DFT results

BLYP predicts that Ta$_{2}$O$_{5}$ (Pmmn) has an average volume per atom of 14.5 Å3/atom. In the lab, Ta2O5 (Pmmm) shows a volume of 12.73 Å³/atom (diffraction).

r²SCAN+rVV10 predicts that Re$_{3}$C (Cmcm) (at a pressure of 6 GPa) has a calculated band gap of 0.00 eV.

GW (G₀W₀@LDA) predicts that NaAu$_{3}$Se$_{2}$ (P$\bar{3}$m1) has a calculated direct gap E$_{g}$,dir of 1.591 eV.

PBE+D3 predicts that Zn$_{3}$STe$_{2}$ (Cm) has a calculated direct gap E$_{g}$,dir of 0.817 eV.

HSE06@PBE predicts that rutile-type ZrO2 (P42/mnm) (-1% biaxial strain in the (001) plane) has a calculated direct gap E$_{g}$,dir of 5.636 eV. In the lab, unstrained ZrO2 (monoclinic, P21/c) shows a smallest direct gap of 5.3 eV (electron energy loss spectroscopy).

optB88-vdW predicts that delta′-NbN has an E$_{f}$ of -1.26 eV per atom. In the lab, NbN (phase not stated) shows a formation enthalpy of -56.2 kcal/mol (298 K).

rVV10 gives Ga$_{2}$AsI (P3m1) (keeping the Ga$_{2}$PI lattice) a calculated band gap of 0.00 eV.

SevenNet-l3i5 (machine-learned potential) gives SrPbNb2O6 (P4/mmm) a shear modulus (VRH average) of 63.86 GPa, an aggregate Young's modulus Y (VRH) of 169.3 GPa, a C$_{11}$ of 319.2 GPa, a C$_{12}$ of 87.36 GPa, a C$_{13}$ of 84.16 GPa and a C$_{33}$ of 304.1 GPa.

PBEsol gives Ga$_{4}$AlSb$_{5}$ (I$\bar{4}$) a hole effective mass (harmonic mean over directions) of 0.050 m₀.

PBE+D3(BJ) gives As (Cmce) (at a pressure of 2 GPa) a unit cell dimension a of 3.738 angstrom, a cell length b of 10.64 angstrom, a cell length c of 4.158 angstrom, a D$_{calc}$ of 6.021 g/cm³, a mean nearest-neighbour (NN) spacing of 2.482 angstrom and a ⟨d⟩ from the As site to its 3 NNs of 2.497 angstrom. Measurements on As (Cmce) find a = 3.65, b = 11, c = 4.47 Å (diffraction, on the paper's own axes). Measurements on As (arsenolamprite (orthorhombic, black phosphorus type), Cmce) at ambient pressure find a density of 5.577 g/cm³ (calculated from X-ray cell, natural mineral).

MACE-MPA-0 (machine-learned potential) predicts that Ga$_{3}$AlAsSb$_{3}$ (P3m1) (biaxially strained by +2% in the (10$\bar{1}$0) plane) has an average volume per atom of 29.1 Å3/atom.

r2SCAN gives SiGe$_{5}$P$_{8}$ (Pm) an average volume per atom of 22.8 Å3/atom.

PET-OMat-S (machine-learned potential) gives Sc$_{2}$AlAs$_{3}$ (P$\bar{6}$m2) an average volume per atom of 20.4 Å3/atom.

SevenNet-0 (machine-learned potential) predicts that Li$_{2}$VNbO$_{6}$ (R$\bar{3}$) has an average volume per atom of 10.3 Å3/atom.

PET-OMAD-S (machine-learned potential) predicts that SnSi5C2Ge4 (Pm) has an average volume per atom of 17.5 Å3/atom.

PBE gives Tl$_{2}$CdSnTe$_{4}$ (I$\bar{4}$2m) (-0.75% [110] uniaxial strain) an average transverse strain of 0.176 %.

PBE gives AuCuF$_{2}$ (R3m) (at a pressure of 1.5 GPa) (remark: doubtful) an electronic density of states near the Fermi level (within about 0.2 eV) of 0.744 states/eV per atom and a degree of spin polarisation around E$_{F}$ of -58.49 %.

PET-MAD-S 1.6 (machine-learned potential) gives GeBi$_{2}$Se$_{2}$Te$_{2}$ (I$\bar{4}$m2) an average volume per atom of 31.3 Å3/atom.

PW91 predicts that LuNi$_{4}$Sn (F$\bar{4}$3m) has an electronic density of states near the Fermi level (within about 0.2 eV) of 0.886 states/eV per atom.

HSE06@PBE predicts that Ge$_{4}$SSe$_{2}$Te (Pm) (biaxially strained by +1% in the (001) plane) has a calculated band gap of 1.17 eV.

PBE predicts that Cd$_{5}$HgS$_{5}$Se (P3m1) (at a pressure of 0.5 GPa) has a calculated direct gap E$_{g}$,dir of 0.408 eV.

GW (G₀W₀@PBEsol) gives NbS$_{2}$Cl$_{2}$ (C2/m) a calculated direct gap E$_{g}$,dir of 2.457 eV.

MACE-MPA-0 (machine-learned potential) predicts that TaCrN$_{2}$ (P$\bar{6}$m2) (remark: without LO-TO splitting) has a highest-frequency Γ mode without LO–TO splitting of 487 cm-1.

PBE predicts that Li$_{2}$MnTa$_{3}$O$_{8}$ (R3m) (+3% [0001] uniaxial strain, lateral dimensions fixed) has an electronic density of states near the Fermi level (within about 0.4 eV) of 0.300 states/eV per atom, a degree of spin polarisation around E$_{F}$ of 3.67 %, a maximum site-projected spin moment of 4.417 μ_B, a total energy per atom referenced to zero strain of 4.801 meV/atom and a uniaxial stress (+ tensile, − compressive) of 4.109 GPa.

MACE-MPA-0 (machine-learned potential) gives In5GaAs6 (P-4m2) an average volume per atom of 28.7 Å3/atom.

PBE+U predicts that Ag$_{2}$PdCoF$_{7}$ (Imma) has a calculated E$_{CBM}$ − E$_{VBM}$ over the mesh k-points only (may exceed the true E$_{g}$, taken as 0 if below 0.1 eV) of 0.00 eV.

PBE gives Nb$_{2}$VCo$_{9}$ (P6$_{3}$mc) a maximum site-projected spin moment of 1.510 μ_B.

PBEsol gives YLuO$_{3}$ (P3m1) a calculated direct gap E$_{g}$,dir of 4.005 eV.

r2SCAN gives Cu$_{2}$GaAl$_{3}$ (Pmmm) an electronic density of states near the Fermi level (within about 0.2 eV) of 0.297 states/eV per atom.

LDA (VWN) predicts that W3Mo5N8 (P3m1) (at 6 GPa) has an electronic density of states near the Fermi level (within about 0.4 eV) of 0.382 states/eV per atom.

PBEsol predicts that Pd$_{3}$Mg (I4/mmm) (keeping the Pd$_{3}$Tl lattice) has an electronic density of states near the Fermi level (within about 0.2 eV) of 0.972 states/eV per atom.

LDA gives Pb$_{2}$SSe (Amm2) a softest optical mode frequency at q = 0 (negative if unstable) of -39.87 cm-1.